Calculated properties

Formula; Symmetry; System; observed; Method; Result
double perovskite MgLa2TiO6; -; -; a = 5.564 Å (powder XRD, on the paper's own axes); PBEsol; "lattice parameter a 5.524 angstrom; lattice parameter b 5.574 angstrom; c-axis lattice parameter 9.567 angstrom; crystal density 6.151 g/cc; average nearest-neighbor distance 2.052 angstrom; β angle of the conventional unit cell 125.2 °"
HfZrN2; P-6m2; (0001) biaxial strain, ε = -3.6%; -; PBEsol; "lattice parameter a 3.029 angstrom; c-axis lattice parameter 5.526 angstrom; crystal density 11.26 g/cc; average nearest-neighbor distance 2.221 angstrom; shortest bond length from Hf to its first coordination sphere 2.213 angstrom; largest Hf–ligand distance in the first coordination shell 2.213 angstrom"
IrPtCo2Cu2; P3m1; -; -; PBEsol; "lattice parameter a 2.625 angstrom; c-axis lattice parameter 25.01 angstrom; crystal density 14.07 g/cc; average nearest-neighbor distance 2.520 angstrom; shortest bond length from Pt to its first coordination sphere 2.607 angstrom; largest Pt–ligand distance in the first coordination shell 2.676 angstrom"
ZrTi2TaVN5; Imm2; uniaxially strained by -4.5% along [001]; -; PBE; "lattice parameter a 3.147 angstrom; lattice parameter b 4.371 angstrom; c-axis lattice parameter 14.65 angstrom; crystal density 8.058 g/cc; average nearest-neighbor distance 2.127 angstrom; shortest bond length from Ta to its first coordination sphere 2.138 angstrom"